First-principles data

Task: estimate the r²SCAN result for Se(i) in Mn5Si3-type pentaniobium trisilicide.
Answer: single-atom selenium binding energy in the host 1.22 eV, V(host + one Se atom) − V(host) 14.8 Å^3 and net spin moment change of the simulation cell after inserting one selenium atom 0.00 Bohr magnetons

Q: What does r2SCAN+rVV10 give for K2BeGeTe4 (I-42m, tetragonal)?
A: The atomic volume is 30.2 Å³/atom.

Task: estimate the r²SCAN result for Hf2N (P42/mnm).
Answer: formation energy -1.37 eV/atom

Task: estimate the r2SCAN+rVV10 result for In5Te6 (C2/m, monoclinic).
Answer: net magnetic moment μ 0.00 μ_B/atom

Experimentally, CaTiO3 (Pnma) has a smallest direct gap of 3.5 eV (orthorhombic perovskite, Gamma-Gamma, approximate) and a density of 4.1 g/cm³ (293 K).
Task: estimate the HSE06+D3 result for orthorhombic CaTiO3 (Pnma).
Answer: computed minimum direct band gap 4.01 eV, density ρ 4.18 g/cm^3 and E_compound − E_competing phases -43 meV atom⁻¹

Task: estimate the r²SCAN result for the (01-15) face of Ca2Al7 (R-3m, rhombohedral).
Answer: E_surf 0.92 J/m²

Task: estimate the r²SCAN result for MoMn3Ni12 (P4/mmm, tetragonal) (remark: the magnetic order is undecided).
Answer: net magnetic moment μ 0.00 μ_B/atom

Task: estimate the r²SCAN result for the (110) surface of MgTaIr2 (Fm-3m).
Answer: E_ads of CO (r2SCAN) -2.12 eV

Task: estimate the r²SCAN result for Ba6PtAu (P-31c).
Answer: largest site-resolved magnetic moment 0.02 Bohr magnetons, magnetization 0.01 T and magnitude of the spin polarization at the Fermi level 2 %

Task: estimate the r²SCAN result for the (0001) face of MgZr6Sn (P-6m2, hexagonal).
Answer: adsorption energy E_ads of F at the r2SCAN level -3.263 eV

Measurements on TaTe2 (C2/m) find a band gap of 0 eV (metallic, no gap).
Q: What does r2SCAN+D4 give for 1T-tantalum ditelluride (P-3m1, trigonal)?
A: The computed band gap is 0.00 eV.

When TaB (Cmcm) is measured, the density is 14.3 g/cm³ (given as specific gravity).
Task: estimate the r²SCAN result for CrB-type tantalum monoboride.
Answer: density ρ 14.18 g/cm^3, cohesive energy Ec 7.96 eV/atom and DOS at EF 0.203 per eV per atom

Q: What does r²SCAN give for the (001) face of Cu3In3O8 (P2_1/c, monoclinic)?
A: The E_surf is 0.87 J/m².

Q: What does r2SCAN+rVV10 give for the (110) surface of MoSi2-type Au2Al (I4/mmm)?
A: The E_surf is 1.06 J/m².

Task: estimate the r²SCAN result for W2BeB (Amm2, orthorhombic).
Answer: formation energy -0.38 eV/atom

Task: estimate the r²SCAN result for Pr2IrSi2 (C2/m).
Answer: atomic volume 22.1 Å³/atom